* cubic Ga4As3P (space group P-43m, No. 215), start: r²SCAN: G0W0 from r2SCAN minimum direct G0W0 band gap (r2SCAN starting point) 1.80 eV, difference between the direct and fundamental band gaps (G0W0 from r2SCAN) 0.00 eV; vs observed: Ga4As3P (alloy, F-43m): band gap 1.72 eV (film, photoluminescence)
* tetragonal In3GaP4 (space group I-42m, No. 121), start: r²SCAN: G0W0 from r2SCAN minimum direct G0W0 band gap (r2SCAN starting point) 1.64 eV, difference between the direct and fundamental band gaps (G0W0 from r2SCAN) 0.00 eV; vs observed: In0.75Ga0.25P (P63mc): band gap 1.6 eV (nanostructure, 10 K, photoluminescence assigned to band-to-band emission)
* tetragonal GaAl3N4 (space group I-42m, No. 121), start: r²SCAN: G0W0 from r2SCAN minimum direct G0W0 band gap (r2SCAN starting point) 5.29 eV, difference between the direct and fundamental band gaps (G0W0 from r2SCAN) 0.01 eV; vs observed: Al0.75Ga0.25N (alloy, wurtzite, P63mc): band gap 5.25 eV (film, 300 K, deep-UV photoluminescence)